Simulation summary

Hf$_{3}$ZrCP$_{3}$ (space group Amm2) | PET-OMAD-S (machine-learned potential) | G$_{Hill}$: 87.68 GPa | Young's modulus (Voigt–Reuss–Hill average): 221.9 GPa
MgSiN$_{2}$ (space group P3m1) | DFT-PBE | G$_{Hill}$: 82.14 GPa | Young's modulus (Voigt–Reuss–Hill average): 208.3 GPa | C$_{11}$: 285.2 GPa | C$_{12}$: 103.7 GPa | C$_{13}$: 64.47 GPa; vs measured: MgSiN2 (Pna21): shear modulus 113 GPa (powder), Young's modulus 281 GPa (powder)
Pb$_{6}$SeTe$_{5}$ (space group C2/m) | GFN1-xTB (tight binding) | G$_{Hill}$: 48.14 GPa | Young's modulus (Voigt–Reuss–Hill average): 123.5 GPa | Voigt-Reuss-Hill Poisson ratio ν$_{VRH}$: 0.282 | v$_{L}$ (polycrystal): 4.142 km s⁻¹ | transverse sound velocity v$_{t}$ of the polycrystalline aggregate: 2.281 km s⁻¹ | Debye temperature Θ$_{D}$ from the average sound velocity: 245.5 K
CsTlSnF$_{6}$ (space group P3m1) | SevenNet-l3i5 (machine-learned potential) | G$_{Hill}$: 6.47 GPa | Young's modulus (Voigt–Reuss–Hill average): 16.21 GPa | C$_{11}$: 28.10 GPa | C$_{12}$: 12.82 GPa | C$_{13}$: 6.01 GPa | C$_{33}$: 9.72 GPa
TiWCo$_{4}$ (space group F$\bar{4}$3m) | MACE-MPA-0 (machine-learned potential) | G$_{Hill}$: 80.85 GPa | Young's modulus (Voigt–Reuss–Hill average): 214.8 GPa | C$_{11}$: 299.8 GPa | C$_{12}$: 162.9 GPa | C$_{44}$: 90.37 GPa
ordered Sn$_{0.5}$Si$_{0.5}$O$_{2}$ (space group P$\bar{3}$m1) | DFT-PBEsol | G$_{Hill}$: 24.80 GPa | Young's modulus (Voigt–Reuss–Hill average): 68.84 GPa | C$_{11}$: 131.0 GPa | C$_{12}$: 73.12 GPa | C$_{13}$: 79.69 GPa
In$_{2}$Ga$_{4}$P$_{3}$As$_{3}$ (space group P3m1) | PET-OMat-S (machine-learned potential) | G$_{Hill}$: 33.86 GPa | Young's modulus (Voigt–Reuss–Hill average): 85.49 GPa | C$_{11}$: 104.6 GPa | C$_{12}$: 38.32 GPa | C$_{13}$: 30.53 GPa | C$_{33}$: 133.0 GPa
Co$_{2}$Cu$_{3}$ (space group R$\bar{3}$m) | SevenNet-l3i5 (machine-learned potential) | G$_{Hill}$: 47.96 GPa | Young's modulus (Voigt–Reuss–Hill average): 132.4 GPa | C$_{11}$: 267.1 GPa | C$_{12}$: 149.8 GPa | C$_{13}$: 126.3 GPa | C$_{33}$: 319.5 GPa
LiCu$_{4}$PAs$_{2}$ (space group P4/mmm) | PET-OMAD-S (machine-learned potential) | G$_{Hill}$: 14.05 GPa | Young's modulus (Voigt–Reuss–Hill average): 38.78 GPa | C$_{11}$: 75.22 GPa | C$_{12}$: 33.79 GPa | C$_{13}$: 40.15 GPa | C$_{33}$: 122.0 GPa
ordered Al$_{0.5}$Ga$_{0.5}$N (space group P4/mmm) | PBE+D3 | G$_{Hill}$: 183.8 GPa | Young's modulus (Voigt–Reuss–Hill average): 439.5 GPa | C$_{11}$: 538.4 GPa | C$_{12}$: 17.39 GPa | C$_{13}$: 166.0 GPa
CuGaS2 (space group P3m1) | PET-MAD-S 1.6 (machine-learned potential) | G$_{Hill}$: 30.91 GPa | Young's modulus (Voigt–Reuss–Hill average): 81.57 GPa | ΔE (vs. I$\bar{4}$2d phase): 109.9 meV/atom
In$_{4}$Al$_{2}$As$_{3}$Sb$_{3}$ (space group P3m1) | PET-OMat-S (machine-learned potential) | G$_{Hill}$: 23.87 GPa | Young's modulus (Voigt–Reuss–Hill average): 60.95 GPa | C$_{11}$: 81.48 GPa | C$_{12}$: 30.02 GPa | C$_{13}$: 24.14 GPa | C$_{33}$: 89.58 GPa